LDA run on Ba3SrTa2O9 (P-3m1), -3% biaxial strain in the (0001) plane finished: (0001) out-of-plane strain = 4.245 %
PBEsol run on TaSc₃O₇ (C222₁, #20), biaxial ε_∥ = +2%, (001) plane finished: electron effective mass = 1.41 mₑ
MACE-MPA-0 (machine-learned potential) run on V₃TaO₈ (Amm2, #38) finished: Voigt–Reuss–Hill shear modulus = 38.03 GPa, VRH-averaged elastic modulus E = 98.15 GPa, ν (Hill average) = 0.290, aggregate compressional wave velocity V_P = 5.146 km s⁻¹, transverse sound velocity v_t of the polycrystalline aggregate = 2.797 km s⁻¹, elastic-constant Debye temperature T_D = 393.6 K
PBEsol run on Sn₂LaKO₆ (Cmmm, #65), in the KLaTi₂O₆ lattice finished: calculated direct band gap = 3.760 eV
PBEsol run on fcc copper, at p = 16 GPa finished: mean atomic volume = 10.5 Å3/atom [observed: Cu (Fm-3m) at ambient pressure: volume 11.83 Å³/atom (diffraction)]
PBEsol run on ZnCdMg₂O₄ (Pm, #6), under biaxial strain of +2% in the (001) plane, other dimensions fixed finished: lowest zone-centre optic mode frequency (negative when imaginary) = 83.44 1/cm
MACE-MPA-0 (machine-learned potential) run on SnGeO₄ (Cmmm, #65) finished: mean atomic volume = 11.1 Å3/atom
LDA run on SnGe6Si (Cm), +3% biaxial strain in the (001) plane finished: density of states within about 0.2 eV of the Fermi energy = 0.069 states/eV per atom, strain energy per atom = 16.50 meV/atom, direction-averaged in-plane stress σ_ip (positive for tension) = 3.561 GPa
RPBE run on CrBr3, sheet finished: VBM depth below vacuum = 6.21 eV
PBE+D3(BJ) run on Zr2Pt2SSe7 (P3m1), on the lattice of Ti2Pt2SSe7 finished: calculated band gap = 0.00 eV
PET-OMat-S (machine-learned potential) run on rocksalt zinc oxide finished: highest zone-center phonon frequency of the computed cell = 482.3 1/cm
PBE0@PBE run on GeBi₂SeTe₃, nanosheet (remark: doubtful) finished: VBM depth below vacuum = 6.41 eV